Calculated properties

Task: estimate the DFT-PBEsol result for a 2D sheet of ordered ZrS1.5Se0.5.
Answer: calculated minimum vertical band gap 1.037 eV

Task: estimate the DFT-PBE result for rhombohedral germanium telluride (-2.4% equibiaxial strain in (0001)) (remark: without LO-TO splitting).
Answer: highest Γ-point phonon frequency 149 1/cm
In experiments on unstrained GeTe (rhombohedral, R3m), the highest zone-centre phonon is 122 cm⁻¹ (A1 mode, Raman).

Q: What does DFT-r2SCAN give for ordered Hf0.75Zr0.25O2 [P1, #1] (-1.5% equibiaxial strain in (001))?
A: The directional harmonic mean hole mass ⟨1/mh*⟩⁻¹ is 2.153 m_0, the strain energy is 7.441 meV/atom and the mean in-plane stress σ∥ (positive = tensile) is -6.811 GPa.

Task: estimate the DFT-PBEsol result for As2CdHfO8 [I-4m2, #119] (-0.8% equibiaxial strain in (001)).
Answer: out-of-plane strain normal to (001) 0.541 %

Q: What does PBE+D3 give for SnGe2SiO8 [Immm] (+4.5% uniaxial strain along [001], other dimensions held)?
A: The CBM effective mass is 0.23 m_0.

Q: What does PBE+D3(BJ) give for AgAuBrI [P3m1, #156]?
A: The mean atomic volume is 28.4 Å³/atom.

Q: What does DFT-PBEsol give for α-tin?
A: The bulk modulus K is 42 GPa.
As measured, it has a bulk modulus of 43 GPa (diamond cubic (alpha)).

Q: What does BLYP give for Bi2Sr [Cmcm, #63]?
A: The ΔEf is -0.63 eV atom⁻¹.

Task: estimate the DFT-PBEsol result for CsCl-type CdGd.
Answer: magnetic moment per atom 3.79 μB per atom

Q: What does DFT-PBE give for titanium tetrachloride (TiCl4) [P2/c, #13]?
A: The calculated minimum vertical band gap is 2.383 eV.

Task: estimate the DFT-PBEsol result for CoFeNi2 [I-4m2, #119].
Answer: ħω_p,c 5.847 eV, direction-averaged ρλ 7.049 10⁻¹⁶ Ω m², in-plane ρλ product 7.369 10⁻¹⁶ Ω m² and out-of-plane (c-axis) ρλ product 6.486 10⁻¹⁶ Ω m²

Task: estimate the DFT-PBEsol result for AgCoCu2 [P-6m2, #187].
Answer: magnetic moment per atom 0.42 μB per atom

Task: estimate the DFT-PBEsol result for ordered Ge0.0625Si0.9375 [P3m1, #156].
Answer: calculated minimum vertical band gap 0.859 eV

Task: estimate the DFT-r2SCAN result for In5AlAs6 [Cm] (+1.5% uniaxial strain along [100]).
Answer: strain energy 1.695 meV/atom and uniaxial normal stress (compression negative) 1.315 GPa

Q: What does DFT-PBEsol give for Ag2ClF [P4/mmm, #123] (remark: without LO-TO splitting)?
A: The highest Γ-point phonon frequency is 262 1/cm.

Task: estimate the DFT-PBEsol result for C3HfNZr3 [R3m, #160] (+2.4% equibiaxial strain in (0001)).
Answer: electronic DOS in a window of about ±0.2 eV centered on the Fermi energy 0.159 states/eV per atom, strain energy 22.64 meV/atom and mean in-plane stress σ∥ (positive = tensile) 11.99 GPa